Calculated properties

| Compound | Space group | Case | Theory | Volume [Å³/atom] | observed |
|---|---|---|---|---|---|
| Zn2PbPSb | P4mm, tetragonal | - | MACE-MPA-0 (machine-learned potential) | 25.9 | - |
| AlNaCs2H6 | Fm-3m, cubic | - | revTPSS | 15.5 | - |
| CoTa | Pm-3m, cubic | - | DFT-r2SCAN | 14.6 | - |
| sphalerite (ZnS) | - | (111) in-plane biaxial strain of -0.5% | DFT-r2SCAN | 19.4 | unstrained ZnS (F-43m): volume 20.51 Å³/atom (diffraction) |